Task: estimate the PBEsol result for the (010) surface of VNbS4 (Cmmm) (12.4 Å film).
Answer: electronic density of states near the Fermi level (within about 0.2 eV) 0.679 states/eV per atom

Q: What does PBE give for TiW (Cmmm, #65)?
A: The ΔH<sub>f</sub> is -0.01 eV atom⁻¹.

Q: What does PBEsol give for a Zr atom occupying a Ti lattice site in natisite-type lithium titanium silicate (1-in-4 replacement)?
A: The a-axis length is 6.514 Å, the c is 4.363 Å, the mean distance between the dopant and the closest atom is 1.903 Å and the lattice volume change on a per-atom basis is 1.923 %.

Task: estimate the PBE result for a sheet of 1T-PtSe2 (P-3m1) (1 layer).
Answer: E<sub>vac</sub> − E<sub>CBM</sub> 4.22 eV

Q: What does PBE give for the (001) surface plane of stishovite (silica) (P4<sub>2</sub>/mnm, #136) (5.4 Å slab)?
A: The E<sub>vac</sub> − E<sub>CBM</sub> is 3.60 eV.
In experiments on SiO2 (phase not stated), the electron affinity is 0.9 eV.

Q: What does PBE+D3(BJ) give for a sheet of BiSbTe<sub>3</sub> (R3m, #160) (number of layers: 2) (remark: doubtful)?
A: The E<sub>vac</sub> − E<sub>CBM</sub> is 4.40 eV.

Q: What does PET-OMat-S (machine-learned potential) give for the (010) surface of Sc4AlInN6 (C2/m) (9.4 Å film)?
A: The E<sub>surf</sub> is 2.34 J m-2.

Task: estimate the PBE+D3(BJ) result for Li2TeO4 (Cmcm) (remark: doubtful: it includes the strain energy of another functional's geometry).
Answer: ΔH<sub>f</sub> -1.33 eV atom⁻¹

Q: What does HSE06@PBE give for monoclinic InGaAl2P4 (Cm)?
A: The computed lowest direct band-gap energy E<sub>dir</sub> is 2.465 eV.

Task: estimate the PBEsol result for a sheet of Al<sub>5</sub>In<sub>3</sub>Ga<sub>4</sub>Te<sub>2</sub>Se<sub>10</sub>.
Answer: mean nearest-neighbor separation 2.495 Å, height difference Δz between the highest and lowest atoms 5.339 Å, a-axis length 7.697 Å, unit cell dimension b 10.17 Å, average distance between In and its 4 nearest neighbours 2.655 Å and average distance between Al and its 4 nearest neighbours 2.510 Å

Q: What does PBE+D3(BJ) give for TeSe<sub>5</sub> (P1, #1)?
A: The volume is 25.7 Å^3/atom.

Task: estimate the r2SCAN result for the (010) surface of CdZnSSe (Pmc21) (7.0 Å film).
Answer: computed bandgap 2.22 eV
In the lab, Cd0.5Zn0.5S0.5Se0.5 (wurtzite, P63mc) shows a band gap of 2.45 eV (film, 300 K, optical transmission).

Task: estimate the EAM (force field) result for PtNiCuAl2 (P3m1) (remark: without LO-TO splitting).
Answer: ω<sub>max</sub>(Γ) 307 1/cm

Task: estimate the LDA result for Sn substituting for Al (site 1 of 3) in CoAl6 (R-3m) (1 in 24).
Answer: substitution energy 0.94 eV

Q: What does LDA give for As substituting for Si (site 4 of 4) in ZrTiSi4 (Amm2) (1 in 20)?
A: The electronic density of states near the Fermi level (within about 0.4 eV) is 0.322 states/eV per atom.

Q: What does r2SCAN+D3(BJ) give for 2H-SnS2 (P-3m1)?
A: The electron effective mass m* is 0.39 m_e.

Q: What does TPSS give for α-quartz germania?
A: The computed bandgap is 3.77 eV.
As measured, it has a band gap of 6.6 eV (hexagonal, quartz type).

Task: estimate the PBEsol result for a neutral N monovacancy (next to 3 Ti and 3 Zr) in ordered Zr<sub>0.5</sub>Ti<sub>0.5</sub>N (R-3m, #166) (32-atom supercell).
Answer: electronic density of states near the Fermi level (within about 0.4 eV) 0.369 states/eV per atom

Q: What does PBEsol give for Pt<sub>2</sub>ZnCoO<sub>4</sub> (P2/m, #10)?
A: The a-axis length is 5.038 Å, the unit cell dimension b is 2.817 Å and the c is 6.239 Å.

Q: What does GLLB-SC give for Sc<sub>2</sub>Ge<sub>2</sub>S<sub>5</sub> (P-3m1, #164)?
A: The electron effective mass m* is 0.41 m_e.

Task: estimate the PBE result for a neutral interstitial H atom in AlBN<sub>2</sub> (P3m1, #156) (36-atom supercell at -1% equibiaxial strain parallel to (0001), pure elements as reservoirs) (remark: doubtful: it includes the strain energy of another functional's geometry).
Answer: defect formation energy 2.12 eV

Task: estimate the HSE06@PBE result for the (010) surface plane of SnSi<sub>2</sub>Ge<sub>3</sub> (Imm2, #44) (H-capped slab of thickness 18.4 Å).
Answer: computed lowest direct band-gap energy E<sub>dir</sub> 1.065 eV

Task: estimate the PBEsol result for a neutral As-on-P antisite in Al2PAs (Pmn21) (32-atom cell, from the pure elements).
Answer: defect formation energy 0.29 eV

Task: estimate the SevenNet-0 (machine-learned potential) result for the (001) surface plane of Co<sub>3</sub>Pd<sub>2</sub> (C2/m, #12) (8.2 Å slab).
Answer: E<sub>surf</sub> 1.72 J m-2